Crystal	Space group	Case	Method	Remark	Result	experiment
Mo2O3	P6_322, #182	temperature: 300	Boltzmann equation in the hybrid HSE06	without scattering by electrons or spins, k-mesh untested	direction-averaged lattice thermal conductivity κ_lat at 300 K from the HSE06 phonon BTE 10.96 W/m-K; LTC in the most thermally resistive direction at 300 K from the phonon Boltzmann equation at the HSE06 level 5.99 W/m-K; ratio of κL along the most conductive direction to that along the least conductive at 300 K (Boltzmann transport, HSE06) 3.49	-
Ni3PtZn4	I4/mmm, #139	-	r²SCAN	-	shear modulus 72 GPa; Young's modulus 191 GPa	-
CuHg2AlS4	I-4, #82	-	r²SCAN	-	ε_elec from r2SCAN 8.45	-
ScMnCo4Al2	I4_1/amd, #141	-	r²SCAN	-	shear modulus 101 GPa; Young's modulus 248 GPa	-
MgNb6O16	P1, #1	temperature: 300	r²SCAN	-	lattice thermal conductivity along [001] at 300 K obtained by solving the BTE with r2SCAN force constants 4.07 W/m-K	-
TlIr3Sb2Te6	C2/m, #12	-	HSE06	-	computed lowest direct bandgap 0.50 eV	-
NpNbO6	R-3, #148	-	r²SCAN	-	net magnetic moment μ 0.0 μB/atom	-
LaNiSi	I41md	-	r²SCAN	-	mean atomic volume 20 Å3/atom	-
Zr5Ir3B	P6_3/mcm, #193	-	PBEsol	-	volumetric mass density 11.17 g/cm^3; signed distance to the hull of all other phases (positive above) 139 meV atom⁻¹; density of states at the Fermi level 1.02 per eV per atom	-
Cu3O4	Cmmm	-	r2SCAN+U	-	volumetric mass density 4.85 g/cm^3; signed distance to the hull of all other phases (positive above) 171 meV atom⁻¹; density of states at the Fermi level 0.17 per eV per atom	-
K3TlF6	P2_1/c, #14	-	r2SCAN+rVV10	-	mean atomic volume 18 Å3/atom	K3TlF6 (Fd-3): volume 17.80 Å³/atom (diffraction)
Sr3PbHf4Ge4O20	C2	-	HSE06	-	computed SOC-corrected band gap 5.05 eV	-
HfZr5N8	Cm	-	TASK	-	computed band-gap energy 0.5 eV	-
defect chalcopyrite HgGa2Se4	I-4, #82	-	r2SCAN+rVV10	-	mean atomic volume 26 Å3/atom	-
HgZn2Se3	I-4m2, #119	-	r2SCAN+rVV10	-	computed band-gap energy 0.8 eV	-
K7Na2LiTe	P-6m2, #187	-	r²SCAN	-	volumetric mass density 1.15 g/cm^3; signed distance to the hull of all other phases (positive above) 88 meV atom⁻¹; E_coh 1.35 eV atom⁻¹; density of states at the Fermi level 0.61 per eV per atom	-